First-principles data

When Al6 Ba2 Se11 (P1, #1) is calculated with HSEsol, the net spin moment is 0.0 μB per atom.
We ran DFT-PBE on Ga1 Sn1 Ta6 (Pm-3, #200) and found that its elastic shear modulus is 26 GPa and its Young modulus is 74 GPa.
We ran DFT (r2SCAN) on MgIn2SiP4 (Pmn21) (gap: HSE06, wavelength: 589, thickness: 500) and found that its calculated E_P at the smallest direct gap is 2.11 eV.
We ran r2SCAN+rVV10 on Ba1 F4 Pd1 (Cmc21, #36) and found that its mass density is 5.55 g/cm^3, its E_hull (compound itself excluded from the hull) is 6 meV per atom and its cohesion energy is 4.53 eV/atom. When Ba1 F4 Pd1 (KBrF4 type, I4/mcm) is measured, the density is 5.16 g/cm³ (X-ray).
When Cr1 H2 Mn1 O4 (P21/c, #14) (element: Mn) is calculated with PBEsol+U+V (U and V by linear response), the PBEsol+U+V band gap is 1.63 eV.
We ran r2SCAN+rVV10 on Ca2 Hg1 O6 W1 (P21/c, #14) and found that its net spin moment is 0.0 μB per atom.
We ran hybrid DFT (HSE06) on B1 Ge1 Li1 O3 (P21, #4) and found that its heat of formation is -2.0 eV/atom.
When H6 K2 Nb1 (P-62m, #189) is calculated with DFT (r2SCAN), the maximum local moment m_max is 0.33 Bohr magnetons, the spontaneous magnetization is 0.00 T and the energy of the lowest non-ferromagnetic order relative to the ferromagnetic state is -22 meV per magnetic atom.
When ordered Rb0.5K1.5PtTe2 (Pmmn, #59) is calculated with r2SCAN+rVV10, the calculated energy gap is 1.0 eV.
When Rb(HF)F·H2O (P21, #4) is calculated with r2SCAN+rVV10, the average volume per atom is 12 Å³/atom.
When C1 N1 V2 (P4/mmm, #123) (spin-restricted) is calculated with DFT (r2SCAN), the heat of formation is -0.8 eV/atom.
When ordered Rb0.5K1.5S (P-4m2, #115) is calculated with hybrid DFT (HSE06), the calculated energy gap is 3.1 eV.
We ran r2SCAN+rVV10 on Ag1 F1 Pb1 Te1 (P4/nmm, #129) and found that its heat of formation is -1.1 eV/atom.
We ran r2SCANh on Cl1 F3 Pd2 (Pmn21, #31) and found that its calculated energy gap is 2.2 eV.
When Rb1 Se2 Tl1 (I4/mcm, #140) is calculated with hybrid DFT (HSE06), the calculated energy gap is 2.0 eV.
When Ag1 Hf1 Sn1 (F-43m, #216) is calculated with DFT (r2SCAN), the mass density is 10.03 g/cm^3, the E_hull (compound itself excluded from the hull) is 332 meV per atom, the cohesion energy is 4.09 eV/atom and the N(E_F) is 0.56 per eV per atom.
When O5 Ta2 (I-4m2, #119) is calculated with DFT (r2SCAN), the heat of formation is -3.0 eV/atom. Experimentally, O5 Ta2 (phase not stated) has a formation enthalpy of -2090 kJ/mol (298 K).
When Fe5 P1 S3 Y1 (Pm, #6) is calculated with DFT (r2SCAN), the mass density is 5.13 g/cm^3, the cohesion energy is 4.54 eV/atom and the N(E_F) is 0.285 per eV per atom.
When Cs2 Fe1 Ni1 O4 (I-4, #82) is calculated with r2SCAN+rVV10, the heat of formation is -1.6 eV/atom.
We ran DFT (r2SCAN) on Hf1 Ir8 Sc1 (P4/m, #83) and found that its K_0 is 275 GPa.
When Ce1 Mn2 (Fd-3m, #227) is calculated with DFT (r2SCAN), the maximum spin polarization of the current over all directions is 21 %, the maximal altermagnetic spin-splitting energy is 0.78 eV, the average altermagnetic spin splitting is 0.104 eV and the energy gain of the most stable altermagnetic configuration over the lowest non-altermagnetic one is 53.8 meV per magnetic atom.
When Cr1 F5 Fr3 (P4/mbm, #127) is calculated with r2SCAN+U, the heat of formation is -2.8 eV/atom.
We ran r2SCAN+rVV10 on Ag1 Ga1 Mn2 Se4 (Pmn21, #31) and found that its calculated minimum direct energy gap is 1.95 eV.
We ran r2SCAN+rVV10 on C1 Gd2 (R-3m, #166) and found that its net spin moment is 5.2 μB per atom. In the lab, it shows a saturation moment per atom of 5.2 μB (anti-CdCl2-type layered rhombohedral, single crystal, 2 K, vibrating sample magnetometry).